First-principles data

Q: What does HSE06@PBE give for CdSiO₃ (R32, rhombohedral)?
A: The calculated largest eigenvalue gap in the neighborhood of the Fermi level is 3.188 eV and the calculated energy separation between the highest filled and lowest empty states is 3.188 eV.
When CdSiO3 (P21/c) is measured, the band gap is 5.1 eV (powder, 10 K, synchrotron UV-VUV luminescence excitation edge).

Q: What does r²SCAN give for Pb substituting for Ga (site 1 of 2) in Ga2AlN3 (P63mc) (1 in 12)?
A: The calculated largest eigenvalue gap in the neighborhood of the Fermi level is 1.271 eV and the calculated energy separation between the highest filled and lowest empty states is 0.170 eV.
As measured, Ga2AlN3 (alloy, P63mc) has a band gap of 4.09 eV (film, photoluminescence peak).

Task: estimate the PBE result for neutral Va_Se (site 2 of 3) in a sheet of Al₅Ga₃Te₄Se₄ (32-atom supercell).
Answer: calculated largest eigenvalue gap in the neighborhood of the Fermi level 0.849 eV and calculated energy separation between the highest filled and lowest empty states 0.849 eV

Q: What does PBE+D3 give for neutral Pᵢ in AgPS₃ (C2/m, monoclinic) (30-atom supercell)?
A: The calculated largest eigenvalue gap in the neighborhood of the Fermi level is 0.758 eV and the calculated energy separation between the highest filled and lowest empty states is 0.165 eV.

Q: What does PBEsol give for neutral Va_F (site 1 of 3) in Mg₃ZnF₈ (Immm, orthorhombic) (36-atom supercell)?
A: The calculated largest eigenvalue gap in the neighborhood of the Fermi level is 4.113 eV and the calculated energy separation between the highest filled and lowest empty states is 0.191 eV.

Task: estimate the r²SCAN result for InGaN₂ (P4̄m2, tetragonal) (-0.5% biaxial strain in the (001) plane, indexed on the ordered cell).
Answer: calculated largest eigenvalue gap in the neighborhood of the Fermi level 0.646 eV and calculated energy separation between the highest filled and lowest empty states 0.646 eV
Experiment gives In0.5Ga0.5N (alloy, wurtzite, P63mc) a band gap of 1.75 eV (film, 295 K, optical absorption).

Q: What does PBEsol give for O substituting for N (site 2 of 2) in beta-Si3N4 (P63/m) (4.17% O)?
A: The calculated largest eigenvalue gap in the neighborhood of the Fermi level is 4.151 eV and the calculated energy separation between the highest filled and lowest empty states is 0.000 eV.
Experimentally, undoped Si3N4 (amorphous) has a band gap of 5.0 eV (298 K).

Task: estimate the PBEsol result for neutral Va_Na in K₂NaGaP₂ (C2/c, monoclinic) (24-atom supercell).
Answer: calculated largest eigenvalue gap in the neighborhood of the Fermi level 1.205 eV and calculated energy separation between the highest filled and lowest empty states 0.000 eV